Simulation summary

Task: estimate the MACE-MPA-0 (machine-learned potential) result for TaWMoIr (#216).
Answer: longitudinal acoustic velocity (polycrystalline average) 4.428 km s⁻¹, speed of sound (shear waves, polycrystal) 1.554 km s⁻¹ and Debye characteristic temperature from elastic data 208.6 K

Q: What does DFT (r2SCAN) give for hcp zinc (-1.2% biaxial strain in the (0001) plane) (remark: doubtful)?
A: The E_strain is 3.513 meV per atom.

Task: estimate the DFT (PBE) result for Al3Ag (#123).
Answer: electronic DOS in a window of about ±0.2 eV centered on the Fermi energy 0.345 states/eV per atom

Task: estimate the SevenNet-0 (machine-learned potential) result for Au4BiPb (#216).
Answer: mean atomic volume 22.2 Å3/atom

Task: estimate the DFT (r2SCAN) result for AuIn2 (#225).
Answer: lowest zone-centre optic mode frequency (negative when imaginary) 114.4 cm-1, electron-phonon mass enhancement parameter λ 0.410 and electron mean free path at 300 K 15.04 nm

Task: estimate the DFT (r2SCAN) result for TiAgIr2 (P4/mmm).
Answer: mean ρ0 × λ over crystal directions 10.18 10⁻¹⁶ Ω m², product of resistivity and electron mean free path in the ab plane 8.985 10⁻¹⁶ Ω m², ρ0λ along c 13.84 10⁻¹⁶ Ω m², νH 0.300, longitudinal acoustic velocity (polycrystalline average) 5.117 km s⁻¹ and speed of sound (shear waves, polycrystal) 2.735 km s⁻¹

Q: What does DFT-LDA give for face-centered cubic titanium?
A: The mean atomic volume is 16.1 Å3/atom.
When Ti (P63/mmc) is measured, the volume is 17.66 Å³/atom (diffraction).

Q: What does DFT-LDA give for Hf2CN (#123)?
A: The electronic DOS in a window of about ±0.4 eV centered on the Fermi energy is 0.219 states/eV per atom.

Task: estimate the DFT (PBEsol) result for NiAs-type SnCu (#194) (-1% uniaxial strain along [0001]).
Answer: resistivity ρ at 300 K 5.4 μΩ cm

Q: What does DFT (r2SCAN) give for B2 ScAg (#221) (+2% uniaxial strain along [001])?
A: The resistivity ρ at 300 K is 19.5 μΩ cm.

Task: estimate the DFT (PBEsol) result for O3-NaScO2 (#166) (+2% biaxial strain in the (0001) plane).
Answer: conduction-band effective mass 1.20 m0

Q: What does DFT (PBEsol) give for VNbCP (R3m)?
A: The electronic DOS in a window of about ±0.2 eV centered on the Fermi energy is 0.579 states/eV per atom, the average band velocity magnitude at EF is 3.497 10⁵ m/s, the Voigt–Reuss–Hill shear modulus is 112.6 GPa, the Hill-averaged Young's modulus is 289.8 GPa, the elastic constant C11 is 369.3 GPa and the elastic constant C12 is 117.9 GPa.

Task: estimate the BLYP result for LiIrGa2 (Fm-3m).
Answer: computed band gap 0.00 eV
Measurements on it find a band gap of 0 eV (a metal, no gap).

Q: What does MACE-MPA-0 (machine-learned potential) give for RbO3Br (R3m) (remark: doubtful: it relaxed to a cell whose proportions differ from the given one's by over 8%)?
A: The mean atomic volume is 20.5 Å3/atom.

Task: estimate the HSE06@PBE result for rock-salt sodium iodide.
Answer: computed band gap 4.64 eV
In experiments on NaI (Fm-3m), the band gap is 5.8 eV.

Task: estimate the GLLB-SC result for wurtzite BeTe (P63mc).
Answer: direction-averaged hole mass mh (harmonic mean) 0.374 m0

Q: What does DFT (PBEsol) give for TiTa3Al2C2 (#156)?
A: The elastic constant C33 is 325.7 GPa, the elastic constant C44 is 150.7 GPa, the νH is 0.224, the longitudinal acoustic velocity (polycrystalline average) is 6.052 km s⁻¹, the speed of sound (shear waves, polycrystal) is 3.610 km s⁻¹ and the Debye characteristic temperature from elastic data is 494.0 K.

Task: estimate the DFT (PBEsol) result for HfSiC2 (#115).
Answer: incompressibility 176 GPa

Q: What does GFN1-xTB (tight binding) give for cubic boron arsenide (#216) (-2.4% biaxial strain in the (001) plane)?
A: The conduction-band effective mass is 0.35 m0.

Task: estimate the DFT-LDA result for NbC (P63/mmc).
Answer: electronic DOS in a window of about ±0.2 eV centered on the Fermi energy 0.501 states/eV per atom

Task: estimate the DFT (PBEsol) result for ordered AlSb0.75As0.25 (#160).
Answer: conduction-band effective mass 0.10 m0

Q: What does PBE+D3 give for c-boron nitride (+3% biaxial strain in the (001) plane)?
A: The mean atomic volume is 6.2 Å3/atom.
As measured, unstrained BN (F-43m) has a volume of 5.91 Å³/atom (diffraction).

Task: estimate the hybrid DFT (HSE06) result for CuAu-ordered GaAlN2 (P-4m2) (+1.6% biaxial strain in the (001) plane).
Answer: computed minimum direct band gap 4.101 eV

Q: What does EAM (force field) give for NiAl (P4/mmm) (on the lattice of TiAl)?
A: The lowest zone-centre optic mode frequency (negative when imaginary) is 92.37 cm-1.

Q: What does DFT (PBEsol) give for γ-MoC (P-6m2)?
A: The elastic constant C13 is 178.1 GPa, the elastic constant C33 is 899.5 GPa, the elastic constant C44 is 274.4 GPa, the νH is 0.218, the longitudinal acoustic velocity (polycrystalline average) is 9.027 km s⁻¹ and the speed of sound (shear waves, polycrystal) is 5.418 km s⁻¹.
Experiment gives MoC (hexagonal) a Poisson's ratio of 0.204.

Q: What does DFT (PBEsol) give for TaRuRhTi (P4mm)?
A: The elastic constant C13 is 176.8 GPa, the elastic constant C33 is 373.3 GPa, the elastic constant C44 is 78.25 GPa, the Drude ħω_p (rms average over x, y and z) is 5.300 eV, the ħω_p,ab is 5.172 eV and the intraband plasma frequency ωp (E ∥ c) is 5.546 eV.

Task: estimate the GW (G0W0@PBE) result for cubic zinc selenide.
Answer: computed minimum direct band gap 2.355 eV
When it is measured, the band gap is 2.7 eV (zincblende, 298 K).

Q: What does SevenNet-l3i5 (machine-learned potential) give for ZrNbCN (#156)?
A: The incompressibility is 280 GPa.

Q: What does MS2 give for hcp Cd (P63/mmc)?
A: The electronic DOS in a window of about ±0.2 eV centered on the Fermi energy is 0.215 states/eV per atom and the average band velocity magnitude at EF is 14.46 10⁵ m/s.

Q: What does DFT (PBEsol) give for YScGaN3 (#156)?
A: The Debye characteristic temperature from elastic data is 544.0 K.

Task: estimate the DFT (PBEsol) result for Li2AlGaTe4 (#82).
Answer: ΔEf -0.62 eV/atom

Q: What does PET-OMAD-S (machine-learned potential) give for hexagonal close-packed magnesium (at 1 GPa)?
A: The mean atomic volume is 21.8 Å3/atom.
Experiment gives Mg (P63/mmc) at ambient pressure a volume of 23.79 Å³/atom (diffraction).